PET-OMat-S (machine-learned potential) run on CoCu3 (Pmmm), (110) surface, 4.1 Å film finished: surface energy γ = 1.54 J/m^2
HSE06 hybrid DFT run on 3R-LaCuO2, (11-20) face, 5.7 Å thick layer finished: CBM depth below vacuum = 1.32 eV
DFT (PBE) run on titanium(IV) oxide (Pnma), (001) face, 9.1 Å thick layer finished: mean distance to the closest neighbouring atom = 1.862 Å, separation of the film's two opposite outermost atomic planes = 7.749 Å, minimum interatomic distance = 1.808 Å
DFT (PBEsol) run on ThRu2B2 (Fddd), (001) surface, 7.5 Å film finished: D(E) averaged from about 0.2 eV below to about 0.2 eV above EF = 0.581 states/eV per atom
SevenNet-l3i5+D3(BJ) (machine-learned potential) run on α-platinic oxide (P-3m1), atomically thin sheet, 1 monolayer finished: energy of cleavage = 0.65 J/m^2
DFT (PBE) run on TiMoN2 (P-3m1) finished: mean Fermi speed = 3.576 10⁵ m/s
DFT (PBEsol) run on MgZn2Cd3O6 (C2) finished: average nearest-neighbor distance around Zn (CN = 4) = 1.987 Å, average nearest-neighbor distance around Cd (CN = 4) = 2.189 Å
DFT (PBEsol) run on ordered NaBr0.5Cl0.5 (P4/mmm) finished: static εr = 7.0
DFT-LDA run on Sn4Si4C5Ge3 (Pm) finished: D(E) averaged from about 0.4 eV below to about 0.4 eV above EF = 0.149 states/eV per atom
PET-OMat-S (machine-learned potential) run on face-centered cubic iridium, Co substitutional (Co_Ir), 1 of 27 replaced finished: energy of substitution = 0.14 eV
DFT (PBE) run on CrCTe (Pmn21) finished: average volume per atom = 15.4 Å³/atom
PBE+D3 run on monoclinic indium(II) selenide, atomically thin sheet, number of layers: 2 finished: calculated bandgap energy = 1.48 eV [lab value: InSe (rhombohedral gamma, R3m): band gap 1.34 eV (few layers, 12 nm, photoluminescence)]